RbZn4As3 (P4/mmm): calculated and measured properties

Lattice constant c
- calculated, DFT (PBE): 10.49 Å
- calculated, DFT (r2SCAN): 10.41 Å
- calculated, hybrid DFT (HSE06): 10.47 Å
- calculated, DFT (PBEsol): 10.22 Å
- lab: 10.355 Å (200 K, diffraction)